DFT results

| Compound | Space group | System | Theory | Remark | Result | lab value |
|---|---|---|---|---|---|---|
| MgO (magnesia) | Fm-3m | +2% biaxial strain in the (111) plane | PBEsol | - | lowest optical phonon frequency at Γ (imaginary shown as negative) 360.9 1/cm | - |
| CsCl-type PdCa | Pm-3m | - | PBEsol | - | mean atomic volume 20.9 A^3/atom | - |
| WC-type niobium mononitride | P-6m2 | - | PBE | without LO-TO splitting | highest-frequency Γ mode without LO–TO splitting 514 1/cm | - |
| hexagonal lithium phosphide | P6_3/mmc | -1% biaxial strain in the (0001) plane | PET-OMat-S (machine-learned potential) | - | mean atomic volume 14.3 A^3/atom | unstrained Li3P (P63/mmc): volume 14.63 Å³/atom (167 K, diffraction) |